| Crystal | Symmetry | System | experimental value | Method | Remark | Result |
|---|---|---|---|---|---|---|
| GaAlSbAs | No. 160 | - | - | PET-MAD-S 1.6 (machine-learned potential) | - | atomic volume 25.8 Å³ per atom |
| (010)-oriented ZrTiSi$_2$ surface | No. 26 | 15.4 Å thick film | - | PBEsol | - | work function 3.80 eV |
| Na2LiN3O6 | Imm2 | - | - | PBE+D3(BJ) | - | atomic volume 12.5 Å³ per atom |
| AlGaP$_2$ | No. 123 | P$_{i}^{×}$, supercell size: 32 atoms, reference: pure elements | - | SCAN | doubtful: it includes the strain energy of another functional's geometry | energy of formation 1.63 eV |
| (100)-oriented In$_3$P$_2$Sb surface | No. 119 | 8.6 Å thick film | - | PET-OMat-S (machine-learned potential) | - | surface energy γ 0.44 J m-2 |
| In$_3$AlP$_4$ | No. 156 | - | In3AlP4 (alloy, P63mc): band gap 2.05 eV (nanostructure, 300 K, cathodoluminescence) | WC | - | calculated bandgap 1.01 eV |
| SnGeO$_2$ | No. 129 | V$_{Ge}^{×}$, supercell size: 32 atoms, reference: pure elements | - | rVV10 | - | energy of formation 1.62 eV |
| PdNiSi$_2$ | No. 31 | - | - | PBEsol | - | lowest ω$_{opt}$(Γ) (< 0 if imaginary) 109.6 cm⁻¹ |
| InAlN$_2$ | No. 156 | V$_{Al}^{×}$ (site 1 of 3), periodic cell with 36 atoms | - | PBE | doubtful: the moment doesn't fit the electron count, so bands are partly filled on this k-mesh | net spin magnetisation per cell 2.875 μ_B; maximum spin magnetic moment on a single atom 0.433 μ_B |
| Mg$_2$Zn$_2$SiGeO$_8$ | No. 44 | - | - | rigid-ion Morse (force field) | - | bulk modulus K 180 GPa |
| GeSiCSn | R3m | Sb substituting for Ge (3-fold site), 1 in 8 | - | PET-MAD-S 1.6 (machine-learned potential) | - | substitution energy 0.93 eV |
| Ta$_2$NbSi$_6$ | No. 21 | Hf$_{Nb}$, substituted fraction x = 1/4 | - | r²SCAN | - | D(E) averaged from about 0.4 eV below to about 0.4 eV above E$_F$ 0.281 states/eV per atom |
| GeSi$_3$C$_3$Sn | No. 156 | H$_{i}^{×}$, supercell size: 32 atoms, reference: pure elements | - | LDA | doubtful: it includes the strain energy of another functional's geometry | energy of formation 0.13 eV |
| (110)-oriented zinc-blende GaP surface | No. 216 | 9.6 Å thick film | electron affinity 3.74 eV ((110) face, photoemission ionisation energy less the band gap) | HSE06@PBE | - | electron affinity (EA) 4.17 eV |
| (10$\bar{1}$0)-oriented WZ InAs surface | - | 14.9 Å thick film | InAs (F-43m): electron affinity 4.9 eV (300 K) | PBEsol | - | electron affinity (EA) 4.44 eV |
| GaAl$_3$B$_2$As$_5$P | No. 8 | - | - | PBE | - | heat of formation -0.16 eV atom⁻¹ |
| BeCd$_3$Zn$_2$S$_6$ | No. 156 | Ag$_{Cd}$ (site 1 of 3), substituted fraction x = 1/9 | - | r²SCAN | - | substitution energy 1.98 eV |
| (11$\bar{2}$0)-oriented Na$_6$SbBi surface | No. 187 | 10.9 Å thick film | - | MACE-MPA-0 (machine-learned potential) | - | surface energy γ 0.30 J m-2 |
| Ge$_2$N$_2$O | No. 36 | - | - | PBEsol | - | calculated bandgap 2.79 eV |
| (110)-oriented AlN surface | No. 216 | 7.7 Å thick film | bulk AlN (zincblende, F-43m): band gap 5.4 eV (indirect) | PBE+D3(BJ) | - | calculated bandgap 2.35 eV |
| (11$\bar{2}$0)-oriented InGaMgO$_4$ surface | No. 160 | 8.4 Å thick film | - | PBEsol | - | ionization potential 6.03 eV |
| (110)-oriented GeSiO$_4$ surface | No. 20 | 5.0 Å thick film | - | HSE06@PBE | - | calculated bandgap 6.26 eV |
| (11$\bar{2}$0)-oriented Ga$_2$PSb surface | No. 160 | 8.1 Å thick film | - | LDA | - | surface energy γ 0.64 J m-2 |
| (11$\bar{2}$0)-oriented MgCdSSe surface | No. 156 | 4.2 Å thick film | - | PBE+D3(BJ) | - | electron affinity (EA) 3.35 eV |
| Hg$_2$Mg$_4$Se$_3$Te$_3$ | No. 156 | Mg$_{Hg}^{×}$ (next to 4 Te), supercell size: 48 atoms, reference: pure elements | - | r²SCAN | - | energy of formation -1.82 eV |
| MoTe$_2$ | No. 11 | two-dimensional crystal, number of layers: 1 | MoTe2 (1T' (monoclinic), P21/m): work function 4.5 eV (film, UPS) | PBE+D3(BJ) | - | work function 4.43 eV |
| (010)-oriented orthorhombic MgSiN$_2$ surface | No. 33 | 6.5 Å thick film | - | PBE+D3(BJ) | - | ionization potential 5.54 eV |
| (100)-oriented ZrCoH$_3$ surface | No. 63 | 5.3 Å thick film | - | PBEsol | - | D(E) averaged from about 0.2 eV below to about 0.2 eV above E$_F$ 0.428 states/eV per atom; near-E$_F$ spin polarization -2.77 %; maximum spin magnetic moment on a single atom 0.796 μ_B |
| (010)-oriented Sc$_3$InAlN$_5$ surface | No. 44 | 4.5 Å thick film | - | PBEsol | - | surface energy γ 1.08 J m-2 |
| CoTi | - | (110) film, about 12 Å thick, with Ga for the outermost Ti | - | PBEsol | - | avg. NN distance r$_{NN}$ 2.426 angstrom; z$_{max}$ − z$_{min}$ of the atomic positions 10.31 angstrom; substituent–host nearest-neighbor distance in the film 2.549 angstrom |
| SnSi$_4$Ge$_5$ | No. 8 | V$_{Ge}^{×}$ (site 4 of 5), supercell size: 30 atoms, reference: pure elements | - | SevenNet-l3i5 (machine-learned potential) | - | energy of formation 2.20 eV |
| SnSSe | No. 11 | two-dimensional crystal, 3 ML | - | LDA | - | ionization potential 6.20 eV |